{"formula": "CdHg2S3", "sg": "P1", "xc": "HSE06+D3(BJ)", "mean atomic volume [Å³ per atom]": 22.0}
{"formula": "NiAl", "sg": "C2/m", "xc": "PET-OMAD-S (machine-learned potential)", "VRH shear modulus G [GPa]": 70.47, "Hill-averaged Young's modulus [GPa]": 183.2, "E − E(CsCl-type) [meV atom⁻¹]": 67.04, "Voigt-Reuss-Hill Poisson ratio ν_VRH": 0.300, "polycrystalline longitudinal sound velocity [km s⁻¹]": 6.441, "transverse acoustic velocity vT in polycrystalline form [km s⁻¹]": 3.442, "experiment": "NiAl (Pm-3m): shear modulus 71.5 GPa (polycrystal, 295 K), Poisson's ratio 0.31 (single crystal, aggregate average of measured single-crystal constants); NiAl (Pm-3m): Young's modulus 188 GPa"}
{"formula": "Ir2NiPt2", "sg": "R-3m", "xc": "PET-OMat-S (machine-learned potential)", "stiffness matrix element C44 [GPa]": 103.7, "Voigt-Reuss-Hill Poisson ratio ν_VRH": 0.310, "polycrystalline longitudinal sound velocity [km s⁻¹]": 4.636, "transverse acoustic velocity vT in polycrystalline form [km s⁻¹]": 2.434, "θD from elastic constants [K]": 333.7}
{"formula": "Mg2Y3Al", "sg": "P-3m1", "xc": "optB86b-vdW", "enthalpy of formation [eV per atom]": -0.24}